Simulation summary

## ordered W0.5Mo0.5Se2 in P21/m
DFT (r2SCAN) results
remark: doubtful: it includes the strain energy of another functional's geometry
E_f: -0.56 eV per atom

## rock-salt InAs in Fm-3m
PET-MAD-S 1.6 (machine-learned potential) results
cell volume per atom: 23.0 Å^3/atom
experiment: InAs (F-43m): volume 27.79 Å³/atom (diffraction)

## ordered KCl0.5Br0.5 in C2/m
DFT-PBEsol results
electron effective mass m*: 0.40 m_e

## KLaRu2O6 in P4/mmm
DFT-PBEsol results
remark: doubtful: it includes the strain energy of another functional's geometry
E_f: -1.90 eV per atom

## FePdNi in Imm2, -3% [010] uniaxial strain
DFT (LDA) results
total magnetic moment per atom: 1.24 Bohr magnetons per atom

## FeCoPd2 in Cmmm
EAM (force field) results
isotropic shear modulus μ (Hill approximation): 58.44 GPa
Young's modulus E in the Hill approximation: 158.8 GPa
polycrystalline Poisson's ratio ν (Hill average): 0.358
isotropic aggregate VP: 5.072 km s⁻¹
aggregate shear-wave velocity VS: 2.384 km s⁻¹
Debye temperature from elastic constants: 337.8 K

## Cd6ZnSTe6 in Cm, +1% biaxial strain parallel to (100), zero out-of-plane strain
HSE06@PBE results
calculated smallest direct gap: 1.366 eV

## CaPd2Ge2 in I4/mmm, (001) in-plane biaxial strain of -1.5%
DFT-PBEsol results
density of electronic states g(E) within roughly 0.2 eV on either side of the Fermi level: 0.535 states/eV per atom
mean in-plane normal stress in the tension-positive convention: -1.632 GPa

## CSi7 in R3, (0001) in-plane biaxial strain of +1.6%
GFN1-xTB (tight binding) results
density of electronic states g(E) within roughly 0.2 eV on either side of the Fermi level: 0.112 states/eV per atom
strain energy Es: 4.255 meV per atom
mean in-plane normal stress in the tension-positive convention: 2.484 GPa

## LaTaO4 in Cmmm
SevenNet-0 (machine-learned potential) results
E_f: -3.10 eV per atom

## bcc Mo
DFT-PBE results
cell volume per atom: 15.8 Å^3/atom
experiment: volume 15.57 Å³/atom (diffraction)

## CdZnAl4O8 in F-43m
DFT-PBEsol results
frequency of the lowest Γ-point optical mode (negative values denote imaginary frequencies): 155.5 cm^-1
⟨ε∞⟩: 3.600
long-wavelength index of refraction (isotropic average): 1.897
ne − no: 0.000

## LaScO3 in P3m1, at 4 GPa
revPBE results
calculated bandgap energy: 3.65 eV
experiment: LaScO3 (Pnma) at ambient pressure: band gap 6.0 eV (onset of optical conductivity)

## Ir2Pd in I4/mmm
SCAN results
density of electronic states g(E) within roughly 0.2 eV on either side of the Fermi level: 1.091 states/eV per atom
average electron speed at the Fermi level: 4.448 10⁵ m/s

## TiMoH in Cm
PET-OMat-S (machine-learned potential) results
E_f: -0.13 eV per atom

## Ta2PdCoSi4 in Pm, at 3 GPa
DFT-PBEsol results
cell volume per atom: 13.9 Å^3/atom